According to PBEsol+D3, AgZnSO4F (space group C2/c, monoclinic) has a computed VBM–CBM gap of 2.4 eV.
According to HSE06, CsRbLi2Te2 (space group P4mm) has a computed VBM–CBM gap of 3.0 eV.
According to MS0, AuAg5 (space group P-62m, hexagonal) has a computed VBM–CBM gap of 0.0 eV.
At the HSE06 level, Ba3IrO6 (space group C2/m) (remark: not the ground state) shows a computed VBM–CBM gap of 1.7 eV.
At the HSE06 level, B3P2Sb (space group Imm2, orthorhombic) (under 4 GPa pressure) shows a computed VBM–CBM gap of 1.2 eV.
According to HSE06, Cd2Zn3Al (space group R-3m, rhombohedral) has a computed VBM–CBM gap of 0.0 eV.
At the HSE12s level, ScAuAg (space group I4mm, tetragonal) (uniaxially strained by +2% along [110]) shows a computed VBM–CBM gap of 0.0 eV.
According to HSE06, InAl3N2Sb2 (space group R3m, rhombohedral) has a computed VBM–CBM gap of 0.0 eV.
At the LAK level, Ag2In2Se3S (space group Pm, monoclinic) (uniaxially strained by -1% along [010]) shows a computed VBM–CBM gap of 0.0 eV.
At the HLE16 level, NaH2I (space group Pmmn, orthorhombic) shows a computed VBM–CBM gap of 5.8 eV.
At the PBEsol level, monoclinic Ga2O3 ((010) plane strained biaxially by +3%, remaining dimensions unchanged) shows a computed VBM–CBM gap of 1.7 eV. In the lab, unstrained Ga2O3 (C2/m) shows a band gap of 4.9 eV (bulk).
At the DD-RSH-CAM level, LiCuAl2S4 (space group I-4) shows a computed VBM–CBM gap of 4.5 eV.
At the HISS level, InS (space group Pnnm) (remark: doubtful: the result may owe much to the strain of another method's geometry) shows a computed VBM–CBM gap of 2.6 eV. In the lab, InS (Pnnm) shows a band gap of 1.9 eV (single crystal, 300 K, optical measurements).
According to HSE06, MnNi3Ga2 (space group P-3m1, trigonal) ((0001) biaxial strain, ε = -0.75%) has a computed VBM–CBM gap of 0.0 eV.
According to LDA, MoAs2 (space group Pa-3, cubic) has a computed VBM–CBM gap of 0.0 eV. Experimentally, MoAs2 (C2/m) has a band gap of 0 eV (a metal, no gap).
At the PBEsol+DMFT level, FeRu3Al4 (space group P4/mmm) shows a computed VBM–CBM gap of 0.0 eV.